rhombohedral IrLa₆O₁₂ (R3̄, no. 148); LDA+SOC; largest single-site spin moment (m_max): 1.180 Bohr magnetons; magnitude of the largest atomic orbital magnetic moment: 0.156 Bohr magnetons
ScTlS2 (R-3m); HSE03; calculated VBM–CBM gap: 1.17 eV; vs lab value: ScTlS2 (P63/mmc): band gap = 1.51 eV (optical)